Relaxed structures from a DFT study of interstitial Mn in ZrSiO4 (I41/amd)

They can include metastable forms and reference structures, such as a clean host or a free molecule. Learned potentials proposed many of the starting structures, and made any amorphous part.

A periodic cell (MnO64Si16Zr16, atomic moments summing to 2.9 μB), relaxed in r2SCAN with forces of up to 0.24 eV/Å left:
97
Lattice="6.6226 -6.6226 5.988 6.6226 6.6226 5.988 -6.6226 -6.6226 5.988" pbc="T T T"
Mn 1.697 0.059 2.226
O 1.195 -1.845 2.725
O -1.237 -1.667 2.669
Zr 3.331 1.661 3.726
Si -0.05 -1.704 3.767
O 3.38 -2.923 4.207
O 3.314 -0.466 4.163
O 0.009 -0.432 4.777
O -0.054 -2.888 4.856
Zr 0.013 -4.971 5.234
Si 3.321 -1.674 5.241
O -2.066 -4.882 5.592
O 2.074 1.635 5.648
O -4.524 -4.993 5.705
O 2.088 -4.973 5.663
O 4.53 -4.988 5.664
O 4.525 1.628 5.675
O 2.089 -1.677 6.303
O 4.533 -1.635 6.322
Si 3.306 -4.972 6.734
Si -3.233 -4.916 6.695
Zr 0.001 -1.657 6.746
Zr 6.624 -1.614 6.728
Si 3.289 1.641 6.726
Zr 6.597 4.932 6.734
O 6.532 -3.68 7.12
O 6.596 2.863 7.136
O -0.01 -6.174 7.153
O 6.494 -6.117 7.217
O 0.004 -3.738 7.173
O 6.63 0.439 7.161
O -3.034 -6.178 7.705
O 3.304 -6.186 7.81
O -3.303 -3.736 7.796
O 3.302 -3.744 7.795
O 3.285 0.43 7.809
O 3.294 2.868 7.792
Zr -3.204 -8.382 8.242
Zr 3.312 -8.277 8.223
Si -0.005 -4.961 8.232
Si 6.461 -4.82 8.238
Zr 3.312 -1.661 8.236
Si 6.619 1.66 8.224
O -1.133 -8.266 8.642
O 1.268 -8.26 8.66
O 5.394 -1.652 8.671
O -1.217 -1.641 8.669
O 1.219 -1.632 8.661
O 7.832 -1.649 8.654
O 1.214 -4.975 9.3
O -1.196 -4.927 9.33
O 5.312 -4.886 9.343
O 7.738 -4.813 9.271
O 5.397 1.656 9.28
O 7.83 1.664 9.304
Si 0.052 -8.265 9.728
Zr 3.26 -4.972 9.741
Si 6.62 -1.65 9.733
Si 0.005 -1.635 9.738
Zr 9.924 1.638 9.731
Zr 3.315 1.653 9.709
O 3.305 -9.502 10.148
O 9.919 -2.859 10.149
O 3.321 -7.062 10.162
O 3.271 -2.877 10.15
O 3.331 -0.432 10.169
O 9.929 -0.431 10.158
O 0.03 -9.49 10.787
O 0.021 -7.051 10.803
O 0.013 -2.863 10.802
O 6.629 -2.867 10.81
O 0.007 -0.425 10.825
O 6.621 -0.429 10.799
Zr -0.017 -11.566 11.216
Si 3.314 -8.286 11.227
Zr -0.019 -4.963 11.223
Zr 6.597 -4.946 11.238
Si 3.315 -1.664 11.229
Si 9.923 -1.652 11.223
O 2.074 -4.991 11.651
O 4.515 -4.992 11.67
O 2.091 -8.292 12.293
O 4.534 -8.283 12.3
O 4.563 -1.739 12.263
O 8.709 -1.65 12.296
O 11.142 -1.656 12.293
O 2.097 -1.64 12.306
Si 3.289 -5.02 12.727
Zr 6.633 -1.645 12.723
O 6.616 -6.183 13.144
O 6.631 -3.751 13.149
O 3.293 -6.238 13.793
O 3.281 -3.833 13.813
Zr 3.304 -8.29 14.231
Si 6.625 -4.969 14.222
O 5.408 -4.973 15.296
O 7.837 -4.967 15.302

A periodic cell (MnO168Si42Zr42, charge +3, atomic moments summing to 3.8 μB), relaxed in r2SCAN with forces of up to 0.15 eV/Å left:
253
Lattice="-13.2452 0 5.988 -6.6226 -13.2452 0 3.3113 3.3113 14.9701" pbc="T T T"
O -4.533 -8.29 0.336
Si -3.312 -4.946 0.747
O -6.759 -10.34 1.122
O -6.778 -12.815 1.216
O -9.909 -12.808 1.826
O -3.311 -6.164 1.823
O -3.315 -3.73 1.825
Si -6.788 -11.468 2.236
Si -6.63 -4.948 2.26
Zr -3.37 -1.653 2.267
O -7.843 -8.284 2.681
O -5.405 -8.301 2.662
O -1.22 -1.7 2.651
O -5.43 -1.644 2.687
O -12.03 -11.601 3.315
O -7.847 -4.954 3.336
O -5.407 -4.963 3.328
O -7.843 -11.518 3.404
Si -6.618 -8.292 3.747
Zr -9.971 -11.579 3.751
Zr -9.941 -4.964 3.756
Zr -3.315 -4.949 3.753
Si -6.652 -1.661 3.753
O -9.946 -9.505 4.17
O -9.94 -7.059 4.173
O -3.323 -7.048 4.165
O -3.318 -2.861 4.167
O -10.019 -2.848 4.233
O -3.298 -0.427 4.169
O -13.235 -9.519 4.814
O -6.571 -9.545 4.79
O -13.25 -7.087 4.812
O -6.624 -7.08 4.825
O -6.626 -2.876 4.83
O -6.646 -0.44 4.827
O -0.013 -0.395 4.786
Zr -13.218 -11.594 5.229
Si -9.937 -8.284 5.241
Zr -13.251 -5.033 5.215
Zr -6.624 -4.977 5.246
Si -3.291 -1.647 5.244
Zr -6.679 -11.591 5.341
Si -9.933 -1.604 5.26
O -15.31 -11.503 5.591
O -11.158 -11.603 5.669
O -8.732 -11.596 5.694
O -11.169 -4.994 5.675
O -8.721 -4.976 5.673
O -4.534 -4.962 5.668
O -2.095 -4.956 5.661
O -17.815 -11.662 5.893
O -15.341 -8.279 6.308
O -11.155 -8.29 6.316
O -8.709 -8.304 6.305
O -4.545 -8.262 6.319
O -2.067 -1.653 6.306
O -4.515 -1.646 6.309
O -8.733 -1.704 6.352
O -11.181 -1.426 6.365
Si -16.413 -11.44 6.716
Zr -13.247 -8.303 6.741
Si -9.943 -5.021 6.733
Si -3.312 -4.963 6.74
Zr -13.43 -1.826 6.68
Zr -6.573 -1.669 6.729
Si -9.952 -11.604 6.76
Zr -6.624 -8.266 6.751
O -13.252 -10.39 7.168
O -6.635 -10.379 7.175
O -13.253 -6.216 7.157
O -6.633 -6.184 7.165
O -13.225 -3.788 7.166
O -6.624 -3.746 7.168
O -6.644 0.422 7.168
O -0.004 0.439 7.174
Mn -11.578 0.19 7.517
O -9.951 -10.384 7.82
O -9.931 -6.217 7.82
O -3.316 -6.183 7.811
O -9.969 -3.784 7.805
O -3.311 -3.742 7.81
O -3.319 0.421 7.82
O -9.768 0.456 7.754
O -16.429 -10.332 7.857
Si -13.225 -11.606 8.242
Zr -9.938 -8.309 8.237
Zr -3.318 -8.272 8.234
Zr -16.553 -8.22 8.237
Si -13.243 -5.018 8.244
Si -6.626 -4.967 8.242
Zr -3.278 -1.662 8.247
Zr -9.757 -1.832 8.311
Si -0.007 1.653 8.262
O -12.014 -1.552 8.635
O -14.471 -8.277 8.664
O -12.031 -8.293 8.66
O -7.847 -8.283 8.658
O -5.41 -8.274 8.664
O -7.777 -1.679 8.683
O -5.366 -1.654 8.657
O -1.2 -1.658 8.657
O -18.568 -11.745 8.944
O -14.449 -11.609 9.324
O -12.018 -11.601 9.316
O -14.466 -4.973 9.304
O -12.019 -4.987 9.304
O -7.856 -4.954 9.305
O -5.409 -4.973 9.313
O -1.228 1.65 9.32
O 1.212 1.659 9.322
Si -13.249 -8.285 9.735
Si -6.63 -8.279 9.734
Zr -3.311 -4.964 9.729
Si 0.017 -1.654 9.734
Si -13.256 -1.636 9.729
Zr -3.309 1.641 9.746
Zr -16.457 -11.53 9.797
Zr -9.934 -5.034 9.761
Si -6.548 -1.658 9.76
O -9.909 -0.446 10.111
O -16.579 -9.486 10.173
O -9.94 -9.516 10.159
O -9.942 -7.084 10.16
O -3.293 -7.055 10.162
O -9.899 -2.889 10.17
O -3.304 -2.876 10.161
O -3.3 -0.442 10.165
O -13.259 -9.508 10.805
O -6.63 -9.496 10.81
O -13.246 -7.061 10.802
O -6.639 -7.059 10.807
O -13.207 -2.862 10.779
O -6.591 -2.878 10.818
O -6.595 -0.431 10.812
O 0.01 -0.436 10.807
Si -16.571 -8.255 11.24
Si -9.949 -8.304 11.233
Si -3.3 -8.277 11.221
Zr -13.248 -4.973 11.229
Zr -6.617 -4.968 11.237
Si -3.304 -1.659 11.238
Si -9.921 -1.639 11.232
Zr -0.008 1.654 11.236
Zr -6.595 1.656 11.257
O -17.788 -11.596 11.591
O -11.15 -4.973 11.647
O -2.088 -4.951 11.648
O -15.354 -11.578 11.659
O -8.716 -4.987 11.653
O -4.53 -4.958 11.654
O -4.532 1.652 11.659
O -2.096 1.655 11.662
O 2.08 1.663 11.666
O -15.347 -8.269 12.299
O -11.168 -8.288 12.3
O -8.73 -8.285 12.303
O -4.531 -8.267 12.293
O -4.526 -1.655 12.311
O -2.087 -1.658 12.311
O -11.154 -1.636 12.278
O -8.704 -1.635 12.298
Si -16.594 -11.586 12.723
Zr -13.256 -8.277 12.723
Zr -6.661 -8.276 12.711
Si -9.935 -4.968 12.729
Si -3.306 -4.941 12.716
Zr -13.229 -1.672 12.731
Zr -6.615 -1.655 12.745
Zr -0.004 -1.657 12.723
Si -3.315 1.658 12.733
O -13.25 -6.183 13.142
O -13.241 -3.748 13.138
O -13.256 -10.37 13.154
O -6.652 -10.364 13.154
O -6.615 -6.191 13.157
O -6.632 -3.747 13.153
O -6.632 0.442 13.155
O -0.034 0.434 13.152
O -16.602 -10.365 13.786
O -9.952 -10.368 13.801
O -9.939 -6.185 13.799
O -3.301 -6.173 13.781
O -9.932 -3.739 13.788
O -3.308 -3.736 13.806
O -9.97 0.439 13.788
O -3.323 0.441 13.807
Zr -3.394 -8.222 14.144
Zr -9.948 -8.276 14.219
Si -13.246 -4.966 14.218
Si -6.627 -4.965 14.225
Zr -9.924 -1.653 14.224
Zr -3.312 -1.636 14.228
Si -6.645 1.659 14.23
Si -0.079 1.657 14.209
O -14.476 -8.279 14.635
O -12.03 -8.276 14.641
O -7.854 -8.28 14.646
O -5.418 -8.294 14.636
O -12.017 -1.656 14.639
O -1.22 -1.65 14.651
O -7.84 -1.644 14.659
O -5.403 -1.646 14.662
O -14.465 -4.961 15.291
O -12.028 -4.964 15.292
O -7.843 -4.968 15.301
O -5.404 -4.951 15.296
O 1.15 1.637 15.286
O -7.864 1.657 15.302
O -5.431 1.659 15.31
O -1.263 1.666 15.31
Si -13.255 -8.278 15.698
Si -6.642 -8.279 15.717
Zr -9.938 -4.966 15.713
Zr -3.323 -4.91 15.716
Si -6.623 -1.644 15.735
Zr -9.949 1.658 15.722
Zr -3.351 1.659 15.72
O -16.547 -9.499 16.148
O -9.938 -9.503 16.14
O -9.927 -7.059 16.137
O -9.933 -2.875 16.14
O -9.933 -0.43 16.148
O -3.314 -2.858 16.158
O -3.316 -0.422 16.156
O -13.259 -9.49 16.786
O -13.253 -7.065 16.784
O -6.61 -7.065 16.795
O -13.237 -2.873 16.793
O -6.621 -2.865 16.807
O -6.629 -0.429 16.82
Si -9.931 -8.28 17.197
Zr -13.251 -4.953 17.203
Zr -6.628 -4.957 17.215
Si -9.935 -1.657 17.212
Zr -6.648 1.654 17.222
O -11.164 -4.991 17.643
O -8.717 -4.977 17.638
O -4.565 1.647 17.66
O -8.721 1.679 17.664
O -15.344 -8.283 18.328
O -11.148 -8.282 18.265
O -11.151 -1.669 18.292
O -8.722 -1.664 18.296
Zr -13.215 -8.264 18.644
Si -9.938 -4.993 18.705
Si -9.948 1.671 18.718
O -13.247 -3.753 19.136
O -13.289 -6.212 19.158
O -6.598 2.924 19.166
O -9.953 0.427 19.788
O -9.969 2.868 19.827
Si -13.255 -4.968 20.209
O -12.018 -1.639 20.642

A periodic cell (MnO168Si42Zr42, charge +1, atomic moments summing to 3.8 μB), relaxed in r2SCAN:
253
Lattice="-13.2452 0 5.988 -6.6226 -13.2452 0 3.3113 3.3113 14.9701" pbc="T T T"
O -4.532 -8.263 0.327
Si -3.312 -4.95 0.744
O -6.891 -12.742 1.192
O -6.673 -10.312 1.15
O -9.934 -12.797 1.819
O -3.308 -6.166 1.82
O -3.317 -3.734 1.819
Si -6.748 -11.48 2.249
Zr -3.344 -1.647 2.245
Si -6.623 -4.948 2.251
O -7.843 -8.268 2.675
O -5.402 -8.263 2.667
O -1.237 -1.697 2.668
O -5.415 -1.642 2.674
O -12.034 -11.586 3.312
O -7.842 -4.957 3.322
O -5.402 -4.958 3.321
O -7.879 -11.482 3.377
Si -6.619 -8.271 3.743
Zr -9.933 -4.975 3.742
Zr -3.312 -4.951 3.746
Si -6.632 -1.652 3.747
Zr -9.963 -11.579 3.753
O -9.949 -9.498 4.165
O -9.938 -7.061 4.168
O -3.313 -7.045 4.17
O -9.94 -2.882 4.165
O -3.317 -2.867 4.166
O -3.304 -0.427 4.164
O -13.232 -9.503 4.809
O -6.589 -9.505 4.803
O -13.245 -7.068 4.811
O -6.624 -7.059 4.821
O -6.615 -2.872 4.818
O -6.629 -0.432 4.82
O -0.012 -0.429 4.784
Zr -13.218 -11.587 5.228
Si -9.937 -8.282 5.24
Zr -13.247 -4.996 5.229
Zr -6.62 -4.966 5.243
Si -9.914 -1.675 5.242
Si -3.3 -1.648 5.237
Zr -6.636 -11.589 5.258
O -15.302 -11.485 5.606
O -11.147 -11.591 5.669
O -8.712 -11.596 5.681
O -11.155 -4.981 5.666
O -8.713 -4.982 5.663
O -4.529 -4.963 5.666
O -2.09 -4.96 5.664
O -17.77 -11.657 5.794
O -15.337 -8.274 6.306
O -11.154 -8.287 6.314
O -8.71 -8.294 6.304
O -4.533 -8.262 6.319
O -11.154 -1.692 6.313
O -8.696 -1.7 6.315
O -2.076 -1.653 6.303
O -4.517 -1.647 6.309
Si -9.93 -11.597 6.748
Si -16.433 -11.483 6.734
Zr -13.243 -8.29 6.737
Zr -6.623 -8.273 6.738
Si -9.931 -5.006 6.733
Si -3.309 -4.964 6.738
Zr -13.364 -1.763 6.706
Zr -6.588 -1.658 6.738
O -13.258 -3.8 7.147
O -13.243 -10.376 7.164
O -6.617 -10.374 7.156
O -13.245 -6.217 7.162
O -6.623 -6.187 7.163
O -6.614 -3.748 7.162
O -6.625 0.437 7.163
O 0.011 0.437 7.154
Mn -11.593 0.019 7.485
O -9.934 -10.377 7.814
O -16.508 -10.315 7.833
O -9.931 -6.22 7.806
O -3.309 -6.183 7.812
O -9.92 -3.802 7.822
O -3.304 -3.744 7.809
O -3.307 0.429 7.813
O -9.669 0.499 7.791
Si -13.228 -11.592 8.24
Zr -9.935 -8.295 8.235
Zr -3.314 -8.27 8.238
Zr -16.553 -8.23 8.241
Si -13.246 -5.004 8.237
Si -6.619 -4.968 8.236
Zr -3.285 -1.658 8.235
Si 0.003 1.654 8.234
Zr -9.814 -1.764 8.265
O -14.466 -8.277 8.664
O -12.026 -8.291 8.662
O -7.842 -8.283 8.655
O -5.402 -8.276 8.661
O -12.023 -1.693 8.659
O -7.771 -1.666 8.662
O -5.358 -1.653 8.663
O -1.201 -1.653 8.653
O -18.656 -11.657 9.177
O -14.436 -11.564 9.334
O -12.01 -11.596 9.308
O -14.464 -4.978 9.308
O -12.023 -4.982 9.304
O -7.838 -4.969 9.309
O -5.399 -4.968 9.307
O -1.217 1.653 9.303
O 1.221 1.659 9.306
Si -13.244 -8.282 9.733
Si -6.625 -8.277 9.729
Zr -9.929 -4.997 9.739
Zr -3.309 -4.96 9.73
Si -13.264 -1.674 9.73
Si -6.564 -1.654 9.744
Si 0.016 -1.654 9.729
Zr -3.305 1.65 9.734
Zr -16.498 -11.551 9.757
O -9.932 -0.436 10.125
O -16.565 -9.484 10.169
O -9.936 -9.505 10.159
O -9.937 -7.069 10.156
O -3.299 -7.054 10.165
O -9.893 -2.888 10.172
O -3.296 -2.873 10.158
O -3.292 -0.435 10.159
O -13.244 -9.497 10.812
O -6.625 -9.495 10.803
O -13.244 -7.061 10.805
O -6.626 -7.058 10.803
O -13.238 -2.881 10.806
O -6.592 -2.872 10.812
O -6.596 -0.43 10.807
O 0.014 -0.434 10.8
Si -16.56 -8.259 11.237
Si -9.943 -8.286 11.229
Si -3.301 -8.274 11.232
Zr -13.244 -4.976 11.23
Zr -6.621 -4.964 11.228
Si -3.3 -1.654 11.23
Si -9.924 -1.644 11.222
Zr -6.604 1.661 11.24
Zr -0.004 1.659 11.225
O -17.774 -11.587 11.619
O -11.151 -4.969 11.649
O -2.089 -4.952 11.648
O -15.342 -11.582 11.654
O -8.712 -4.977 11.652
O -4.529 -4.958 11.651
O -4.529 1.658 11.652
O -2.093 1.661 11.653
O 2.087 1.679 11.657
O -15.339 -8.267 12.304
O -11.161 -8.277 12.302
O -8.724 -8.276 12.3
O -4.53 -8.273 12.301
O -2.084 -1.652 12.304
O -11.15 -1.646 12.284
O -8.706 -1.631 12.295
O -4.522 -1.649 12.302
Si -16.571 -11.583 12.723
Zr -13.249 -8.275 12.727
Zr -6.647 -8.27 12.714
Si -9.932 -4.964 12.723
Si -3.308 -4.947 12.717
Zr -13.234 -1.662 12.723
Zr -6.614 -1.652 12.728
Zr 0.002 -1.654 12.721
Si -3.313 1.663 12.726
O -6.647 -10.361 13.145
O -13.245 -6.185 13.149
O -6.626 -6.179 13.145
O -13.238 -3.746 13.149
O -6.627 -3.741 13.148
O -0.027 0.441 13.14
O -13.252 -10.367 13.154
O -6.628 0.441 13.153
O -16.573 -10.363 13.793
O -9.949 -10.362 13.794
O -9.938 -6.181 13.798
O -3.304 -6.172 13.786
O -9.931 -3.739 13.789
O -3.309 -3.733 13.795
O -9.949 0.442 13.791
O -3.321 0.444 13.797
Zr -9.945 -8.272 14.219
Zr -3.373 -8.239 14.197
Si -13.242 -4.965 14.222
Si -6.625 -4.96 14.219
Zr -9.926 -1.651 14.217
Zr -3.308 -1.637 14.221
Si -6.636 1.659 14.226
Si -0.056 1.661 14.208
O -14.47 -8.28 14.648
O -7.86 -8.275 14.643
O -5.435 -8.246 14.619
O -12.013 -1.654 14.64
O -7.84 -1.651 14.646
O -5.401 -1.65 14.647
O -1.22 -1.645 14.646
O -12.031 -8.277 14.651
O -14.462 -4.967 15.294
O -12.024 -4.967 15.295
O -7.843 -4.961 15.293
O -5.404 -4.953 15.29
O -7.855 1.658 15.298
O -5.42 1.661 15.302
O -1.263 1.666 15.289
O 1.15 1.651 15.29
Si -13.252 -8.279 15.719
Si -6.643 -8.269 15.713
Zr -9.933 -4.961 15.715
Zr -3.314 -4.916 15.712
Si -6.621 -1.651 15.718
Zr -9.94 1.66 15.722
Zr -3.335 1.665 15.72
O -9.939 -9.494 16.138
O -9.935 -7.052 16.139
O -9.93 -2.87 16.137
O -3.311 -2.853 16.145
O -9.932 -0.429 16.145
O -3.316 -0.42 16.148
O -16.546 -9.494 16.151
O -13.258 -9.496 16.8
O -13.253 -7.063 16.797
O -6.628 -7.052 16.786
O -13.238 -2.874 16.787
O -6.62 -2.87 16.792
O -6.627 -0.432 16.792
Si -9.94 -8.273 17.203
Zr -13.246 -4.962 17.213
Zr -6.625 -4.96 17.213
Si -9.932 -1.653 17.212
Zr -6.631 1.651 17.219
O -11.157 -4.976 17.642
O -8.716 -4.963 17.633
O -8.716 1.665 17.655
O -4.544 1.66 17.651
O -15.342 -8.277 18.323
O -11.158 -8.283 18.271
O -11.153 -1.666 18.284
O -8.714 -1.657 18.288
Zr -13.234 -8.278 18.695
Si -9.932 -4.973 18.706
Si -9.941 1.668 18.719
O -13.279 -6.194 19.148
O -13.244 -3.748 19.13
O -6.609 2.882 19.17
O -9.973 0.423 19.768
O -9.935 2.875 19.815
Si -13.25 -4.96 20.208
O -12.027 -1.651 20.629

A periodic cell (MnO168Si42Zr42, charge -1, atomic moments summing to 2 μB), relaxed in r2SCAN:
253
Lattice="-13.2452 0 5.988 -6.6226 -13.2452 0 3.3113 3.3113 14.9701" pbc="T T T"
O -4.526 -8.281 0.291
Si -3.303 -4.97 0.75
O -6.743 -12.775 1.202
O -6.656 -10.321 1.155
O -9.937 -12.8 1.823
O -3.306 -6.192 1.816
O -3.305 -3.749 1.822
Si -6.615 -4.956 2.246
Zr -3.31 -1.652 2.241
Si -6.65 -11.505 2.254
O -7.838 -8.259 2.672
O -5.4 -8.275 2.661
O -1.231 -1.687 2.684
O -5.4 -1.645 2.671
O -12.033 -11.588 3.323
O -7.866 -11.532 3.329
O -7.834 -4.96 3.318
O -5.396 -4.963 3.316
O -5.44 -11.545 3.36
Si -6.615 -8.267 3.739
Zr -9.924 -4.96 3.746
Zr -3.304 -4.978 3.732
Si -6.615 -1.65 3.749
Zr -9.958 -11.587 3.751
O -9.934 -9.496 4.164
O -9.931 -7.057 4.172
O -3.309 -7.06 4.165
O -9.911 -2.869 4.161
O -3.31 -2.884 4.167
O -3.306 -0.439 4.165
O -13.259 -9.501 4.812
O -6.623 -9.48 4.821
O -13.235 -7.062 4.813
O -6.61 -7.048 4.813
O -6.6 -2.877 4.811
O -6.619 -0.434 4.825
O -0.006 -0.44 4.813
Zr -6.629 -11.583 5.243
Si -9.934 -8.282 5.239
Zr -13.239 -4.976 5.241
Zr -6.611 -4.96 5.238
Si -9.905 -1.651 5.246
Si -3.303 -1.661 5.234
Zr -13.325 -11.596 5.26
O -15.423 -11.623 5.664
O -11.181 -11.592 5.671
O -8.731 -11.594 5.665
O -11.143 -4.979 5.666
O -8.703 -4.985 5.662
O -4.522 -4.97 5.66
O -2.082 -4.969 5.66
O -15.328 -8.264 6.309
O -11.154 -8.296 6.309
O -8.712 -8.287 6.309
O -4.527 -8.281 6.306
O -11.129 -1.747 6.315
O -8.671 -1.693 6.298
O -4.517 -1.658 6.312
O -2.081 -1.661 6.306
Si -16.752 -11.616 6.709
Si -9.955 -11.598 6.731
Zr -13.245 -8.291 6.735
Zr -6.624 -8.276 6.731
Si -9.921 -5.007 6.736
Si -3.302 -4.967 6.729
Zr -13.267 -1.716 6.726
Zr -6.603 -1.653 6.746
O -13.266 -10.376 7.163
O -6.624 -10.369 7.162
O -13.231 -6.219 7.167
O -6.62 -6.189 7.16
O -13.246 -3.801 7.15
O -6.604 -3.753 7.157
O -6.619 0.432 7.18
O 0.001 0.434 7.166
Mn -11.444 0.049 7.509
O -16.535 -10.372 7.809
O -9.934 -10.38 7.809
O -9.931 -6.234 7.798
O -3.304 -6.187 7.799
O -9.898 -3.822 7.834
O -3.298 -3.748 7.803
O -3.305 0.43 7.807
O -9.558 0.411 7.95
Si -13.238 -11.589 8.244
Zr -16.551 -8.319 8.222
Zr -9.933 -8.3 8.232
Zr -3.316 -8.281 8.215
Si -13.236 -5 8.236
Si -6.613 -4.969 8.232
Zr -3.285 -1.655 8.227
Si 0.003 1.656 8.233
Zr -9.834 -1.736 8.286
O -5.408 -8.275 8.646
O -14.457 -8.284 8.662
O -12.018 -8.298 8.663
O -7.844 -8.281 8.658
O -12.023 -1.7 8.685
O -7.751 -1.693 8.667
O -5.341 -1.656 8.675
O -1.201 -1.65 8.656
O -12 -11.591 9.298
O -14.455 -4.983 9.308
O -12.017 -4.985 9.31
O -7.826 -4.978 9.312
O -5.391 -4.964 9.298
O -1.214 1.659 9.307
O 1.224 1.656 9.304
O -14.407 -11.537 9.366
Zr -16.506 -11.606 9.718
Si -13.239 -8.284 9.733
Si -6.622 -8.275 9.726
Zr -9.922 -4.992 9.733
Zr -3.301 -4.963 9.721
Si -13.258 -1.671 9.741
Si -6.556 -1.661 9.747
Si 0.014 -1.644 9.733
Zr -3.302 1.649 9.729
O -3.336 -7.055 10.131
O -16.543 -9.503 10.155
O -9.926 -9.508 10.161
O -9.93 -7.072 10.156
O -9.898 -2.917 10.205
O -3.284 -2.872 10.156
O -9.951 -0.456 10.209
O -3.286 -0.432 10.158
O -13.225 -9.492 10.818
O -6.62 -9.494 10.799
O -13.238 -7.062 10.803
O -6.616 -7.057 10.799
O -13.246 -2.886 10.818
O -6.581 -2.877 10.82
O -6.589 -0.437 10.813
O 0.012 -0.423 10.802
Si -16.551 -8.281 11.219
Si -9.93 -8.287 11.23
Si -3.336 -8.281 11.192
Zr -13.237 -4.973 11.229
Zr -6.614 -4.967 11.227
Si -3.293 -1.652 11.228
Zr -6.607 1.66 11.237
Zr 0.006 1.665 11.23
Si -9.927 -1.679 11.256
O -2.085 -4.966 11.649
O -4.526 -4.938 11.63
O -17.781 -11.6 11.659
O -15.325 -11.599 11.662
O -11.147 -4.981 11.66
O -8.702 -4.987 11.66
O -4.52 1.657 11.652
O -2.084 1.661 11.657
O 2.095 1.684 11.659
O -15.332 -8.278 12.294
O -11.148 -8.279 12.302
O -8.712 -8.278 12.302
O -4.539 -8.274 12.286
O -11.148 -1.689 12.325
O -8.7 -1.665 12.321
O -4.514 -1.648 12.3
O -2.078 -1.641 12.302
Zr -13.241 -8.278 12.724
Zr -6.625 -8.271 12.729
Si -9.924 -4.974 12.727
Si -3.314 -4.939 12.708
Zr -13.236 -1.657 12.728
Zr -6.607 -1.653 12.732
Zr 0.01 -1.642 12.728
Si -9.935 1.645 12.719
Si -3.304 1.662 12.727
O -6.635 -10.36 13.147
O -13.241 -6.187 13.149
O -6.613 -6.178 13.149
O -0.003 0.448 13.147
O -13.239 -10.368 13.155
O -13.239 -3.748 13.151
O -6.617 -3.743 13.152
O -6.613 0.437 13.157
O -16.552 -10.376 13.787
O -9.936 -10.363 13.798
O -9.928 -6.19 13.802
O -3.371 -6.155 13.772
O -9.919 -3.754 13.799
O -3.3 -3.722 13.783
O -9.93 0.429 13.8
O -3.311 0.444 13.799
Zr -9.934 -8.275 14.228
Zr -3.295 -8.234 14.169
Si -13.238 -4.967 14.221
Si -6.615 -4.961 14.224
Zr -9.921 -1.66 14.232
Zr -3.298 -1.64 14.222
Si -6.619 1.657 14.227
Si -0.018 1.667 14.221
O -14.47 -8.279 14.639
O -12.029 -8.275 14.639
O -5.408 -8.264 14.634
O -5.392 -1.65 14.649
O -7.845 -8.274 14.65
O -12.012 -1.651 14.653
O -7.829 -1.651 14.654
O -1.214 -1.638 14.65
O -14.459 -4.963 15.288
O -12.014 -4.96 15.287
O -7.835 -4.964 15.295
O -5.399 -4.944 15.299
O -7.843 1.658 15.292
O -5.401 1.659 15.299
O -1.241 1.661 15.289
O 1.185 1.672 15.299
Si -13.25 -8.276 15.712
Si -6.618 -8.271 15.718
Zr -9.921 -4.964 15.72
Zr -3.303 -4.942 15.702
Si -6.61 -1.648 15.725
Zr -9.931 1.655 15.713
Zr -3.316 1.665 15.727
O -16.592 -9.498 16.109
O -9.942 -9.49 16.146
O -9.939 -7.054 16.148
O -9.914 -2.869 16.142
O -3.303 -2.859 16.14
O -3.309 -0.423 16.148
O -9.93 -0.433 16.15
O -13.245 -9.499 16.774
O -13.244 -7.044 16.766
O -6.625 -7.049 16.787
O -13.238 -2.862 16.791
O -6.612 -2.867 16.798
O -6.614 -0.428 16.794
Si -9.937 -8.272 17.224
Zr -6.612 -4.964 17.218
Zr -13.226 -4.948 17.208
Si -9.923 -1.653 17.22
Zr -6.623 1.671 17.227
O -8.7 -4.972 17.644
O -11.127 -4.934 17.619
O -8.715 1.657 17.63
O -4.526 1.667 17.65
O -15.353 -8.3 18.218
O -11.155 -8.271 18.294
O -11.146 -1.66 18.286
O -8.704 -1.655 18.291
Zr -13.258 -8.23 18.703
Si -9.925 -4.968 18.711
Si -9.923 1.669 18.715
O -13.131 -6.109 19.062
O -13.246 -3.709 19.142
O -6.647 2.882 19.143
O -9.947 0.426 19.761
O -9.884 2.889 19.791
Si -13.224 -4.948 20.193
O -14.469 -7.849 20.392
O -12.019 -1.655 20.633
